{"formula": "Co2C", "sg": "Pnnm", "case": "-1.5% uniaxial strain along [100]", "xc": "r2SCAN meta-GGA", "calculated band gap [eV]": 0.00}
{"formula": "Ti2CoSb", "sg": "P21/m", "case": "on the lattice of Zr2CoSb", "xc": "HISS", "calculated band gap [eV]": 0.00}
{"formula": "palmierite-type Sr3V2O8", "case": "-1.5% biaxial strain in the (0001) plane", "xc": "r2SCAN meta-GGA", "calculated band gap [eV]": 4.07, "experiment": "unstrained Sr3V2O8 (R-3m): optical gap 3.75 eV (powder, diffuse reflectance edge)"}
{"formula": "MgRh4CoGa2", "sg": "P4/mmm", "xc": "v2-sregTM", "calculated band gap [eV]": 0.00}